Calculated properties

Calculations on Cr4Sn (space group I4/m) with HSEsol+SOC yield an atomic volume of 12.5 Å^3/atom.
With B1WC, we obtain for ZnPb4S4Se (space group P1) a calculated lowest direct bandgap of 1.751 eV.
With MACE-MPA-0 (machine-learned potential), we obtain for CaLaRh4Ge4 (space group P4/mmm) a C44 of 45.22 GPa, a Poisson's ratio νH in the Hill approximation of 0.282, a polycrystalline longitudinal sound velocity of 4.379 km/s, a transverse sound velocity vt of the polycrystalline aggregate of 2.412 km/s and an elastic Debye temperature θD of 301.2 K.
With PET-OMat-S (machine-learned potential), we obtain for Cu2PbTe3 (space group Imm2) (at 2 GPa) an atomic volume of 29.1 Å^3/atom.
With HSE12s+SOC, we obtain for ScTaN2O (space group P4mm) (under 10 GPa pressure) a calculated lowest direct bandgap of 2.299 eV, a directionally averaged hole effective mass (harmonic mean) of 0.505 m0, a C11 of 328.6 GPa, a C12 of 116.2 GPa, a C13 of 135.0 GPa and a C33 of 132.6 GPa.
With HSE06, we obtain for KBiSe2 (space group P4/mbm) (on the lattice of KAuSe2) a calculated band-gap energy of 0.00 eV. Measurements on unstrained KBiSe2 (R-3m) find a band gap of 1.09 eV (powder, diffuse reflectance).
Calculations on AgYS2O8 (space group C2/m) (with the lattice vectors of AgInS2O8) with HSE06 yield a strong-absorption edge at α = 10 × 10⁴ cm⁻¹ of 8.173 eV, a reflectivity R(λ = 589 nm) of 5.805 %, a real part of the complex refractive index at 589 nm of 1.635, a k at 589 nm of 0.000, a real part of the complex refractive index at 193 nm of 1.832 and a k at 193 nm of 0.024.
With PBEsol, we obtain for K5PtAuO2 (space group P4/mmm) a C44 of 8.03 GPa, a Poisson's ratio νH in the Hill approximation of 0.278, a polycrystalline longitudinal sound velocity of 3.180 km/s, a transverse sound velocity vt of the polycrystalline aggregate of 1.764 km/s and an elastic Debye temperature θD of 192.6 K.
With HSE12, we obtain for La2YAg (space group I4/mmm) a D(E) averaged from about 0.2 eV below to about 0.2 eV above EF of 0.770 states/eV per atom.
Calculations on URuGa5 (space group P4/mmm) (+3.6% [110]/[001] shear strain) with PBEsol (remark: not the ground state) yield a mean NN distance of 2.611 angstrom, a shortest center-to-vertex distance in the U coordination polyhedron of 2.896 angstrom and a d_max from U to its first coordination shell of 3.334 angstrom.
Calculations on TaMoW2Co8 (space group P3m1) with PET-OMat-S (machine-learned potential) yield an E_form of -0.05 eV per atom.
With PET-OMat-S (machine-learned potential), we obtain for SnCdGe2As4 (space group P1) a lowest zone-center optical phonon frequency (negative if imaginary) of 24.45 1/cm.
With HISS+SOC, we obtain for YPt2Ge2 (space group P4/nmm) (under 9 GPa pressure) a D(E) averaged from about 0.2 eV below to about 0.2 eV above EF of 0.343 states/eV per atom.
Calculations on Hg3Sn3S2Te4 (space group P4mm) with MACE-MPA-0 (machine-learned potential) yield a lowest zone-center optical phonon frequency (negative if imaginary) of -112.5 1/cm.
With MS-B86bl, we obtain for ZnGeS3 (space group R-3) a calculated band-gap energy of 1.37 eV.
With PBEsol, we obtain for Mn3AuN (space group P-4m2) ((110)-plane biaxial strain: +1.5%) an atomic volume of 11.9 Å^3/atom.
With PBEsol, we obtain for a sheet of NiCl2 a total magnetic moment per atom of 0.67 μB per atom.
With r²SCAN, we obtain for Cd4ZnSeTe4 (space group I-4m2) an effective mass of electrons of 0.09 m0.
Calculations on LaBiS (space group P4/nmm) ((001)-plane biaxial strain: -2.4%) with HSEsol yield a calculated band-gap energy of 0.00 eV.
Calculations on C18H14O2S2 (space group P-1) with r2SCAN+D3(BJ) yield a lowest zone-center optical phonon frequency (negative if imaginary) of 52.28 1/cm.
With PBEsol, we obtain for AgAu2AsTe4 (space group I-42m) a D(E) averaged from about 0.2 eV below to about 0.2 eV above EF of 0.443 states/eV per atom.
With r²SCAN, we obtain for Rh5PtNi4 (space group P3m1) ([0001] axis strained uniaxially by -1.2%) a total magnetic moment per atom of 0.67 μB per atom.
With HSE06, we obtain for In2Ga3P4As (space group Cm) ([100] axis strained uniaxially by +2%) a calculated band-gap energy of 1.54 eV.
Calculations on Zn2Pd6B (space group Fm-3m) with HSE03 yield a D(E) averaged from about 0.2 eV below to about 0.2 eV above EF of 0.215 states/eV per atom.